Simulation summary

Within PBEsol, a CuMnAl2(110) slab (space group P4/mmm, #123) (4.0 Å thick) is found to have a net moment of 0.83 μB per atom. A 2D sheet of MoBiN3 (space group P4mm, #99) (1-layer slab) was studied in LDA (remark: doubtful), where its work function equals 8.37 eV. Mg substituting for Al (MgAl) in AlGa3In2As6 (space group P3m1, #156) (sublattice concentration 1/4) was studied in r²SCAN, where its substitution energy equals 0.55 eV. A neutral Hf vacancy in TiHf2NbO8 (space group C2/m) (36-atom cell, from the pure elements) was studied in SevenNet-l3i5 (machine-learned potential), where its defect formation energy equals 7.22 eV. Cs3Sb2Br9 (cesium antimony bromide) (space group P-3m1, #164) was studied in PBEsol, where its highest zone-centre vibration of the computed cell equals 207.0 cm⁻¹. an AlNaSi(100) slab (space group P4/nmm, #129) (6.1 Å thick) was studied in LDA, where its surface energy equals 0.81 J/m². Within PBEsol, VGaC2 (space group P63mc, #186) is found to have a mean electron mass of 0.64 electron masses. Experiment gives Cu3Au (Pm-3m) a formation enthalpy of -29 kJ/mol, or -0.074 eV/atom (320 K). L12 Cu3Au was studied in PBEsol+D3 (remark: doubtful: it includes the strain energy of another functional's geometry), where its energy of formation equals -0.11 eV per atom.